Calculated properties

LDA run on monoclinic tungsten molybdenum telluride WMoTe₄ in P2₁/m, monoclinic, Sb atom occupying a Te lattice site (site 4 of 4), Sb doping level: 12.5% finished: density of states within about 0.4 eV of the Fermi energy = 0.347 states/eV per atom
PBEsol run on MoB2 in P63/mmc, (10-10) surface, 7.6 Å film finished: density of states within about 0.2 eV of the Fermi energy = 0.341 states/eV per atom
PBE run on rhombohedral ZnSiN₂ (112̄0) in R3m, rhombohedral, 4.6 Å thick layer finished: calculated min. direct gap = 1.455 eV
PBE run on Sn3SiGe4 in P3m1, Ga substituting for Si, 1 in 4 finished: density of states within about 0.4 eV of the Fermi energy = 0.130 states/eV per atom
PBEsol run on orthorhombic tin oxide SnO₂ in Pbca, orthorhombic, neutral missing Sn atom, simulation box of 48 atoms finished: total spin moment m_s of the cell = 4 Bohr magnetons, highest spin magnetic moment among all atomic sites = 0.559 Bohr magnetons
HSE06@PBE run on SnSiO4 in Pmmm finished: calculated band gap = 3.66 eV
PBE0 run on LaBi2FeO6 in R3, Mg substituting for Bi (6-fold site), 1 in 8 (remark: doubtful) finished: calculated max. energy gap near E_F = 2.272 eV
rev-vdW-DF2 run on W3MoSe5Te3 in P3m1, neutral Se vacancy (site 2 of 5), 36-atom cell, from the pure elements finished: defect formation energy = 3.27 eV
PBEsol run on orthorhombic Ti₃CN₂ (001) in Immm, orthorhombic, 18.0 Å thick layer finished: surface formation energy = 2.92 J/m^2
HSE03 run on rhombohedral InB₃P₂Sb₂ (112̄0) in R3m, rhombohedral, 3.7 Å thick layer finished: ionization potential (IP) = 5.32 eV
PBEsol run on orthorhombic tantalum niobium oxide TaNb₃O₈ in Pmmm, orthorhombic finished: density of states within about 0.4 eV of the Fermi energy = 0.465 states/eV per atom
PBEsol run on monoclinic Al₃B₅N₈ in Cm, monoclinic, neutral missing Al atom (site 1 of 3), supercell size: 32 atoms, reference: pure elements finished: defect formation energy = 6.79 eV
r2SCAN+rVV10 run on L12 TiNi3 in Pm-3m, (111) surface, 6.2 Å film finished: work function Φ = 4.95 eV
LDA run on orthorhombic RuB₂, Co atom occupying a Ru lattice site, 1 out of 8 finished: density of states within about 0.4 eV of the Fermi energy = 0.306 states/eV per atom
PBE0@PBE run on baddeleyite-type NbNO (001), 7.6 Å thick layer finished: calculated band gap = 3.65 eV [measured: NbNO (P21/c): optical gap = 2.1 eV (at an unstated temperature, on a film)]
PET-OMat-S (machine-learned potential) run on monoclinic hafnium zirconium sulfide HfZrS₄ in Pc, monoclinic finished: volume = 20.1 Å3/atom